Calculated properties

## Ba2BiTaO6 (C2/m), +3% biaxial strain in the (010) plane, other dimensions held
HLE16 results
theoretical band gap: 3.1 eV
measured: Ba2BiTaO6 (R-3): band gap = 3.2 eV (film, 40 nm, optical absorption)

## Li3TaO4 (Pmn21), at 5 GPa
DD-r2SCANH results
theoretical band gap: 6.9 eV
measured: Li3TaO4 (alloy, Fm-3m) at ambient pressure: band gap = 4.65 eV

## Zn5SnSe4Te2 (Pmm2)
LDA results
theoretical band gap: 0.0 eV

## AlCuNiHf (P-3m1)
HSE06 results
theoretical band gap: 0.0 eV

## CdLi2SiS2Se2 (Pm)
HSE06 results
theoretical band gap: 3.0 eV

## A-type Y2O3
PBEsol0 results
theoretical band gap: 6.4 eV
measured: Y2O3 (cubic, Ia-3): band gap = 5.6 eV

## ZrW2MoSe3S5 (Pm), +1% uniaxial strain along [100]
r2SCAN+D3(BJ) results
theoretical band gap: 0.0 eV

## Rb2AgRhCl6 (Fm-3m)
LDA results
theoretical band gap: 0.4 eV